Within HSE06+D3, wurtzite CdS is found to have a volume per atom of 24.5 Å^3/atom. When it is measured, the volume is 25.12 Å³/atom (diffraction).
Within r²SCAN+rVV10, Sn$_{2}$La$_{2}$O$_{7}$ in No. 12 is found to have a volume per atom of 17.7 Å^3/atom.
Within r²SCAN+rVV10, La4Ge2Bi in I-42d is found to have a volume per atom of 30.8 Å^3/atom.
Within r²SCANh, ordered CdSn$_{0.5}$Ge$_{0.5}$P$_{2}$ in No. 82 is found to have a volume per atom of 23.8 Å^3/atom.
Within r2SCAN, Al$_{2}$MgSiN$_{4}$ in No. 121 is found to have a volume per atom of 10.5 Å^3/atom.
Hf4CN3 in R-3m was studied in r2SCAN, where its volume per atom equals 11.8 Å^3/atom.
In$_{3}$SbTe$_{3}$ in No. 8 was studied in r²SCAN+rVV10, where its volume per atom equals 36.0 Å^3/atom.
Li2NiSiO4 in Pmn21 was studied in r2SCAN, where its volume per atom equals 9.9 Å^3/atom.